Simulation summary

A film with its surfaces parallel to the (100) planes of MgO₃Si (film thickness ~12 Å, plane indexed on the ordered lattice, S replacing the outermost O atoms) was studied in DFT-PBE, where its VBM depth below vacuum equals 5.86 eV.

The point defect V_W[0] in MoSSe₃W [P3m1] (24 atoms per supercell, pure elements as reference) was studied in r2SCAN+rVV10 (remark: doubtful: it includes the strain energy of another functional's geometry), where its formation enthalpy equals 4.96 eV.

Within PET-OMAD-S+D3(BJ) (machine-learned potential), S₂Se₃TeZn₆ [C2] is found to have a bulk modulus K of 69 GPa.

The (1 0 0) surface plane of LaPdRuSn₂ [I4̄m2] (4.5 Å slab) was studied in PET-MAD-S 1.6 (machine-learned potential), where its surface energy per unit area equals 0.94 J/m2.

Co₄Fe₃In [Pmmm] was studied in DFT-PBEsol, where its formation enthalpy equals 0.06 eV/atom.

A sheet of β-GaSe [P63/mmc] (1 layer) was studied in HSE06@PBE, where its VBM depth below vacuum equals 6.31 eV. Experimentally, GaSe (P-6m2) has an ionisation energy of 5.4 eV (ultraviolet photoemission in ultrahigh vacuum).

Within PW91, a (10-10) film of WN (about 8 Å thick, with Ta for the outermost W) is found to have a density of states within about 0.2 eV of the Fermi energy of 0.671 states/eV per atom.

The (101̄0) surface plane of NiPdSi [P6̄2m] (16.0 Å slab) was studied in DFT-PBE, where its surface energy per unit area equals 1.70 J/m2.

Within rev-vdW-DF2, GeSb2S4 [R3m] is found to have a lattice parameter a of 3.864 Å and a unit cell dimension c of 37.67 Å.

Within DFT-PBEsol, the (110) surface of fcc Ca [Fm-3m] (17.4 Å film) is found to have a mean nearest-neighbor separation of 3.813 Å, a slab thickness d between the centres of the outermost atoms of 15.30 Å and a minimum atomic pair distance r_min of 3.784 Å.

ordered CdSe₀.₂₅S₀.₇₅ [P4̄3m] was studied in PET-OMat-S (machine-learned potential), where its atomic volume equals 27.1 Å3/atom.

Within DFT-PBE, the (0 1 0) surface plane of Cu₃In₂O₆Sc [C2/m] (14.8 Å slab) (remark: doubtful: it includes the strain energy of another functional's geometry) is found to have a surface energy per unit area of 0.85 J/m2.

AuCoCuIn [F4̄3m] was studied in DFT (r2SCAN) (remark: doubtful), where its spin polarization near the Fermi level equals -40.58 % and its maximum atom-resolved spin moment equals 1.645 μB.

The (112̄0) surface plane of K₂PPb₂Sb [P3m1] (4.4 Å slab) was studied in HSE06@PBE, where its calculated min. direct gap equals 1.372 eV.

RuMnO4 [Cmmm] was studied in DFT-PBE (remark: doubtful), where its formation enthalpy equals -1.36 eV/atom.

C₂TaTi [R3̄m] was studied in DFT-PBEsol, where its density of states within about 0.4 eV of the Fermi energy equals 0.289 states/eV per atom.